DFT results

Q: What does SCAN give for BeTe (F-43m) (+1% uniaxial strain along [001])?
A: The V/N is 23 Å3/atom.

Task: estimate the LDA result for Ga₂Al₂P₃Bi (P3m1, No. 156).
Answer: V/N 22 Å3/atom

Q: What does HSE06 give for NiPtPd8Bi2 (C2/m) (at 3 GPa)?
A: The V/N is 16 Å3/atom.

Task: estimate the r²SCAN result for PdB2O4 (C2/c).
Answer: V/N 9 Å3/atom
When PdB2O4 (I-42d) is measured, the volume is 9.24 Å³/atom (diffraction).

Task: estimate the MACE-MPA-0+D3(BJ) (machine-learned potential) result for LaYO₃ (P6̄m2, No. 187).
Answer: V/N 21 Å3/atom

Q: What does r2SCAN+D3(BJ)-ATM give for Nb2RhSi2 (P4/mbm)?
A: The V/N is 15 Å3/atom.

Task: estimate the LDA result for V₂WGe₂Si₄ (C222, No. 21).
Answer: V/N 13 Å3/atom

Task: estimate the LDA result for Sc₂S₃ (C2/m, No. 12) (-1.5% strain applied along the [010] axis).
Answer: V/N 20 Å3/atom